Calculated properties

Experimentally, YNi5 (P6/mmm) has a volume of 13.58 Å³/atom (diffraction). PBE predicts that YNi5 [F-43m] has an average volume per atom of 13.4 Å3/atom. r2SCAN predicts that EuZr$_{2}$NbN$_{4}$ [No. 194] has a B$_{0}$ of 218 GPa. HSEsol gives Na2AuAs [Cmcm] an average volume per atom of 22.2 Å3/atom. PBEsol+DMFT at 600 K with a fixed double counting, paramagnetic gives NbCo$_{2}$Zn [No. 225] (double counting: fixed, kelvin: 600) a paramagnetic DMFT band gap of 0.0 eV, a ratio of the DMFT effective mass to the band mass of 1.6, a DMFT electronic specific heat coefficient per formula unit of 17.5 mJ/(mol K²), a maximum persistent local magnetic moment along one axis in the paramagnetic state (DMFT) of 0.4 μB and a largest equal-time local moment ⟨m_z²⟩^(1/2) from dynamical mean-field theory (DMFT) of 1.72 μB. HSE06 gives Ra$_{2}$BaPoO$_{6}$ [No. 148] a theoretical band gap E$_{g}$ of 3.54 eV. r2SCAN gives SrPd$_{2}$Cd [No. 62] a magnetic moment of 0.00 Bohr magnetons per atom. When Mg2GeO4 (spinel, Fd-3m) is measured, the optical gap is 5.1 eV (film, spectroscopic ellipsometry). an optimally tuned hybrid with spin-orbit coupling gives Mg$_{2}$GeO$_{4}$ (magnesium orthogermanate) [No. 227] a theoretical band gap E$_{g}$ of 6.64 eV. r2SCAN+U gives NaLaFeO$_{4}$ [No. 129] (remark: the magnetic order is undecided) a maximum atomic magnetic moment μ$_{max}$ of 3.23 μB, a magnetization of 0.52 T, an unsigned degree of spin polarisation at E$_{F}$ of 100 % and an energy of the lowest non-ferromagnetic order relative to the ferromagnetic state of 2.1 meV per magnetic atom. Experimentally, NaMnO2 (C2/m) has a volume of 10.70 Å³/atom (diffraction). r2SCAN+U+rVV10 predicts that NaMnO$_{2}$ (sodium manganese dioxide) [No. 36] has an average volume per atom of 10.8 Å3/atom. r2SCAN+D4 gives WAsOF$_{7}$ [No. 2] a magnetic moment of 0.00 Bohr magnetons per atom. r2SCAN+U gives Ra$_{2}$CrWO$_{6}$ [No. 139] a magnetic moment of 0.00 Bohr magnetons per atom. r2SCAN gives CsSrTeCl [No. 129] a mass density of 4.05 g/cm³, an energy relative to competing phases of 41 meV atom⁻¹ and an atomization energy per atom of 3.61 eV/atom. r2SCAN+rVV10 gives CsSrCl$_{3}$ (cesium strontium chloride) [No. 167] an occupied Cs p-band center of -5.79 eV and a p-band separation ΔE = E$_{bottom}$(Cl p) − E$_{top}$(Cs p) of 4.39 eV. r2SCAN predicts that Sr$_{2}$Sb [No. 129] has a formation energy from the elements of -1.02 eV/atom. r2SCAN+rVV10 predicts that NaBa4As3O [I4/mcm] has an average volume per atom of 29.8 Å3/atom. r2SCAN gives RbZnBr$_{3}$ [No. 221] a mass density of 4.48 g/cm³, an energy relative to competing phases of 102 meV atom⁻¹ and an atomization energy per atom of 2.60 eV/atom. r2SCAN+rVV10 predicts that LuY2Pd3Bi3 [I-4m2] has a mass density of 9.87 g/cm³, an energy relative to competing phases of 1 meV atom⁻¹ and an atomization energy per atom of 4.83 eV/atom. r2SCAN predicts that ordered MnNiGe$_{0.5}$Si$_{0.5}$ [No. 26] has a formation energy from the elements of -0.42 eV/atom. In the lab, AgI (P6mm) shows a volume of 34.45 Å³/atom (diffraction). HSEsol predicts that AgI (silver iodide) [No. 8] has an average volume per atom of 33.4 Å3/atom. r2SCAN+rVV10 gives Zr2OsTe2 [P-3m1] an average volume per atom of 26.2 Å3/atom. r2SCAN+U predicts that Co$_{3}$(PO$_{4}$)$_{2}$(OH)$_{2}$ [No. 2] has a magnetic moment of 0.06 Bohr magnetons per atom. r2SCAN+rVV10 predicts that Tl$_{2}$Ag$_{2}$HfSe$_{4}$ [No. 132] has a formation energy from the elements of -0.68 eV/atom. r2SCAN predicts that AuIrF$_{6}$ [No. 2] has an average volume per atom of 14.2 Å3/atom. r2SCAN+U+rVV10 predicts that RbCoI$_{4}$ [No. 2] has an average volume per atom of 41.7 Å3/atom. r2SCAN gives PbHgF$_{4}$ [No. 123] a B$_{0}$ of 89 GPa. HSEsol gives LiSbSe$_{2}$ [No. 164] a theoretical band gap E$_{g}$ of 0.99 eV. r2SCAN gives SrBeNCl [Cmce] a mass density of 3.72 g/cm³, an energy relative to competing phases of -4 meV atom⁻¹ and an atomization energy per atom of 4.76 eV/atom. PBE gives YRe2Os2B4 [P-4] a mass density of 12.73 g/cm³, an energy relative to competing phases of 67 meV atom⁻¹, an atomization energy per atom of 7.22 eV/atom and a density of states at the Fermi level of 0.48 per eV per atom. In the lab, PrCoO3 (Pnma) shows a density of 7.575 g/cm³ (perovskite, from unit-cell volume). PBE predicts that perovskite praseodymium cobaltite [No. 62] has a mass density of 7.33 g/cm³ and an energy relative to competing phases of 6 meV atom⁻¹. r2SCAN+rVV10 predicts that Li$_{2}$AgF$_{5}$ [No. 15] has a magnetic moment of 0.00 Bohr magnetons per atom. HSE06 gives LiPS3 [C2/m] a theoretical E$_{g}$^dir of 3.24 eV. r2SCAN gives LiIrTl$_{2}$H$_{6}$ [No. 164] a magnetic moment of 0.00 Bohr magnetons per atom.